Calculated properties

Calculations on ordered In0.75Ga0.25Se (space group P3m1) with DFT-LDA yield a minimum optical phonon frequency ω_min at the Γ point (imaginary modes negative) of 14.91 1/cm.

Calculations on Mo2CSi (space group R-3m) with DFT (PBEsol) yield a formation energy per atom of -0.16 eV per atom.

Calculations on Mg3Pb5S7Se (space group R3m) (biaxially strained by +1.6% in the (0001) plane) with DFT (r2SCAN) yield an ε_⊥ (normal to the (0001) plane) of -1.319 %.

Calculations on InGa2P3 (space group Imm2) (biaxially strained by -2% in the (001) plane) with PET-MAD-S 1.6 (machine-learned potential) yield a strain energy E_s of 6.332 meV atom⁻¹ and an average in-plane stress (tensile positive) of -2.379 GPa.

Calculations on LuVO3 (space group Pm-3m) (on the lattice of LaVO3) with DFT (PBEsol) (remark: doubtful) yield a total magnetic moment per atom of 0.15 μB per atom.

With PET-OMat-S (machine-learned potential), we obtain for FeCo2 (space group P-6m2) (biaxially strained by +1.2% in the (0001) plane) a strain energy E_s of 1.884 meV atom⁻¹ and an average in-plane stress (tensile positive) of 0.847 GPa.

With r²SCAN+rVV10, we obtain for a nanosheet of PbSnSe3 (uniaxial strain of -1.2% in the sheet plane, transverse to the shortest primitive vector) (remark: doubtful) a work function Φ of 6.08 eV.

With DFT (PBEsol), we obtain for BN (space group F-43m) (-1.5% biaxial strain in the (111) plane) (remark: without LO-TO splitting) a highest optical phonon frequency at Γ of 1099 1/cm. Experiment gives unstrained BN (F-43m) a highest zone-centre phonon of 1054 cm⁻¹.

With DFT-LDA, we obtain for NiAs-type chromium monoarsenide (space group P63/mmc) a total magnetic moment per atom of 1.05 μB per atom. In the lab, CrAs (zincblende, F-43m) shows a saturation moment per atom of 1.5 μB (film, 300 K, epitaxial on GaAs(001), field in plane, SQUID magnetometry).

Calculations on rock-salt zinc monoxide (space group Fm-3m) (biaxially strained by -1.6% in the (001) plane) with WC yield a m_e* of 0.19 mₑ. In experiments on unstrained ZnO (hexagonal (C6v), P63mc), the electron mass is 0.28 m_e (single crystal).

With DFT (PBE), we obtain for Ti2W3 (space group C2/m) a volume of 16.2 Å3/atom.

Calculations on ordered K1.5Na0.5TeO4 (space group P-3m1) with DFT (r2SCAN) (remark: doubtful) yield a directionally averaged hole effective mass (harmonic mean) of 3.046 mₑ.

Calculations on ordered Ge0.125Si0.875 (space group C2/m) (biaxially strained by +1.5% in the (010) plane) with DFT (PBEsol) yield a volume of 20.9 Å3/atom.

Calculations on half-Heusler LuPtBi (space group F-43m) with DFT (PBE) (remark: doubtful) yield a density of states within about 0.2 eV of the Fermi energy of 0.056 states/eV per atom.

Calculations on Ag (space group Fm-3m) with GFN1-xTB (tight binding) yield a volume of 18.9 Å3/atom. In experiments on it, the volume is 17.06 Å³/atom (diffraction).

Calculations on TaO2 (space group R3m) with PBE+D3(BJ) yield a density of states within about 0.2 eV of the Fermi energy of 0.908 states/eV per atom, a mean Fermi speed of 1.813 10⁵ m/s, a ħω_p (directional average) of 2.950 eV, an intraband plasma energy for polarisation parallel to the basal plane of 3.600 eV, a c-axis unscreened plasma energy of 0.434 eV and a ρ × λ (directional average) of 11.67 10⁻¹⁶ Ω m².

Calculations on ordered In0.125Al0.875N (space group P4/mmm) with vdW-DF-C09 (remark: doubtful: it includes the strain energy of another functional's geometry) yield a formation energy per atom of -1.36 eV per atom.

With DFT-LDA, we obtain for Al3B5N8 (space group Pmm2) (at 6 GPa) a volume of 8.8 Å3/atom.

With DFT (r2SCAN), we obtain for a nanosheet of ZrSnSe4 (uniaxial strain of +0.5% in the sheet plane, transverse to the shortest primitive vector) a work function Φ of 6.06 eV.

Calculations on ordered Ge1.5Si1.5N4 (space group C2) (biaxially strained by +2.4% in the (010) plane) with DFT (PBE) yield an average in-plane stress (tensile positive) of 7.509 GPa.

With DFT (PBEsol), we obtain for TiTa2Nb2N5 (space group R-3m) a density of states within about 0.2 eV of the Fermi energy of 0.447 states/eV per atom.

With DFT-LDA, we obtain for ordered Al0.75In0.25N (space group I4/mmm) (uniaxial ε_[001] = +2.4%, ε_⊥ = 0) a calculated electronic band gap of 1.83 eV.

Calculations on SrPdO2 (space group P4/mmm) (+2% biaxial strain in the (100) plane) with PET-MAD-S 1.6 (machine-learned potential) yield a volume of 14.5 Å3/atom.

With rSCAN, we obtain for IrNiGe (space group P63/mmc) a density of states within about 0.2 eV of the Fermi energy of 0.499 states/eV per atom.

Calculations on Fe2Co2Ni3 (space group I4mm) with DFT (PBE) yield a calculated electronic band gap of 0.00 eV.

Calculations on RbLiSO4 (lithium rubidium sulphate) (space group P63) with AM05 (remark: doubtful: it includes the strain energy of another functional's geometry) yield a formation energy per atom of -1.92 eV per atom.

With HSE06@PBE, we obtain for ordered Ge0.5Si0.5O2 (space group P-421m) (ε_biax = +2% in the (001) plane, all other strains zero) a calculated electronic band gap of 4.51 eV.

Calculations on 3R-MoSSe (biaxially strained by -3% in the (0001) plane) with DFT-LDA yield a calculated direct gap E_g,dir of 1.746 eV.

Calculations on MgZnO2 (space group Pmn21) (+1.6% biaxial strain in the (001) plane, other dimensions held) with AM05 yield a strain energy E_s of 5.500 meV atom⁻¹ and an average in-plane stress (tensile positive) of 4.442 GPa.

Calculations on SmSI-type hafnium chloronitride (biaxially strained by +1% in the (0001) plane) with DFT-LDA yield a calculated electronic band gap of 2.11 eV. When unstrained HfNCl (β, R-3m) is measured, the band gap is 3.5 eV (indirect, approximate).

With DFT (PBEsol), we obtain for SrAl2HfO6 (space group R32) (under an applied pressure of 3 GPa) a ΔV/V of -1.552 %.

With PBE+D3(BJ), we obtain for TiSnSe4 (space group P3m1) (+0.75% uniaxial strain along [0001]) a minimum optical phonon frequency ω_min at the Γ point (imaginary modes negative) of 21.40 1/cm.